First-principles data

Calculations on As2Se3 (C2/m, #12) ([010] axis strained uniaxially by -1%) with HSE06+D3 yield an atomic volume of 24.1 Å^3/atom. Measurements on unstrained As2Se3 (C2/m) find a volume of 23.13 Å³/atom (diffraction).

Calculations on SnZnSSe (P63mc, #186) (+1% equibiaxial strain in (0001), other strain components zero) with rev-vdW-DF2 yield an electron band mass of 0.43 mₑ.

Calculations on ReTi4Se8 (C2/m, #12) with PBEsol yield a mean density of states in a window of roughly ±0.4 eV centred on EF of 0.629 states/eV per atom.

Calculations on ScGe3BiTe6 (R3m, #160) with r2SCAN+rVV10 yield a heat of formation of -0.37 eV/atom.

Calculations on NiCu2SiSe4 (Pmn21, #31) with MACE-MPA-0 (machine-learned potential) (remark: without LO-TO splitting) yield an ω_max(Γ) of 344 cm^-1.

Calculations on Cd2SiGeO6 (R-3, #148) (R-3 atomic arrangement with 100% mixed pairs) with MACE-MPA-0+D3(BJ) (machine-learned potential) yield a Voigt–Reuss–Hill shear modulus of 56.75 GPa, a Young's modulus (Voigt–Reuss–Hill average) of 152.6 GPa, an ω_max(Γ) of the simulation cell of 754.2 cm^-1, a ΔE relative to the R3 configuration of 0.318 meV atom⁻¹, a Poisson's ratio from the Hill-averaged bulk and shear moduli of 0.344 and a longitudinal sound speed in the polycrystalline material of 6.135 km/s.

Calculations on Sn4STe3 (R3m, #160) (using the Ge4STe3 cell parameters) with PBEsol yield a C11 of 107.6 GPa, a C12 of 50.10 GPa, a C13 of 81.43 GPa, a C33 of 77.57 GPa and a C44 of 72.86 GPa.

With WC, we obtain for Rh3MnHf4 (P4/mmm, #123) a mean density of states in a window of roughly ±0.2 eV centred on EF of 0.657 states/eV per atom.

Calculations on MoLu3O (R-3c, #167) with PET-OMat-S (machine-learned potential) yield an atomic volume of 20.3 Å^3/atom.

Calculations on Y5ScAl2O2 (Amm2) with MACE-MPA-0 (machine-learned potential) yield a Voigt–Reuss–Hill shear modulus of 43.34 GPa, a Young's modulus (Voigt–Reuss–Hill average) of 108.0 GPa, a Poisson's ratio from the Hill-averaged bulk and shear moduli of 0.246, a longitudinal sound speed in the polycrystalline material of 5.293 km/s, a speed of sound (shear waves, polycrystal) of 3.071 km/s and a θD from elastic constants of 369.0 K.

Calculations on Sn2Si11C (Imm2, #44) with PET-OMat-S (machine-learned potential) yield a Voigt–Reuss–Hill shear modulus of 46.58 GPa, a Young's modulus (Voigt–Reuss–Hill average) of 117.4 GPa, a Poisson's ratio from the Hill-averaged bulk and shear moduli of 0.260, an empirically estimated Vickers hardness of 7.034 GPa, a longitudinal sound speed in the polycrystalline material of 6.673 km/s and a speed of sound (shear waves, polycrystal) of 3.801 km/s.

With PBEsol, we obtain for NiIrScGe2 (I-4m2, #119) a heat of formation of -0.60 eV/atom.

With r2SCAN, we obtain for In3AgAs2Te2 (P-4m2, #115) (+0.75% shear deformation between [001] and [100]) a mean nearest-neighbour (NN) spacing of 2.702 Å, a min. Te–1NN distance of 2.769 Å and a longest Te–neighbour distance in the first coordination sphere of 2.815 Å.

With SevenNet-0 (machine-learned potential), we obtain for IrY4O3 (Cmmm, #65) an atomic volume of 16.5 Å^3/atom.

Calculations on Pd2Pb (P63/mmc) (-2% biaxial strain in the (0001) plane) with EAM (force field) yield an energy relative to the unstrained structure of 10.43 meV atom⁻¹ and a mean biaxial stress (tension positive) of -4.477 GPa.

With BLYP, we obtain for GaNiPt4 (Cmmm, #65) (spin polarization neglected) a mean density of states in a window of roughly ±0.4 eV centred on EF of 0.889 states/eV per atom.

Calculations on C13H11Br2N2Sb (Cm) with r2SCAN yield a min. N–1NN distance of 1.327 Å and a longest N–neighbour distance in the first coordination sphere of 1.354 Å.

With PBEsol, we obtain for Cu2NiCo3 (Amm2, #38) an atomic volume of 10.7 Å^3/atom.

Calculations on HfNi6Ge4 (P-6m2, #187) with PET-OMat-S (machine-learned potential) yield a Voigt–Reuss–Hill shear modulus of 54.69 GPa, a Young's modulus (Voigt–Reuss–Hill average) of 147.7 GPa, a C11 of 222.9 GPa, a C12 of 130.7 GPa, a C13 of 134.3 GPa and a C33 of 236.8 GPa.

Calculations on Co2La2Mg (Cmmm, #65) with BEEF-vdW yield a net magnetic moment μ of 0.29 μ_B/atom.

Calculations on Al4Ni2IrRu (Pmm2, #25) with r2SCAN yield a cell parameter a of 2.983 Å, a b-axis lattice constant of 4.113 Å, a c-axis lattice parameter of 8.223 Å, a theoretical density of 8.537 g/cm^3 and a mean nearest-neighbour (NN) spacing of 2.504 Å.

With rVV10, we obtain for C30H12O4 (P-1, #2) (remark: doubtful) a harmonic mean of the directional hole effective masses of 2.155 mₑ.

Calculations on Cu5Ta (P-62m, #189) with r2SCAN yield a theoretical density of 10.93 g/cm^3, a mean nearest-neighbour (NN) spacing of 2.576 Å, a cell parameter a of 4.489 Å, a c-axis lattice parameter of 4.344 Å and an average Cu-site bond length (12 nearest neighbors) of 2.613 Å.

Calculations on Ni2Mg (Fd-3m, #227) with r2SCAN yield a heat of formation of -0.17 eV/atom. Experiment gives Ni2Mg (P63/mmc) a formation enthalpy of -13.5 kcal/mol (298 K).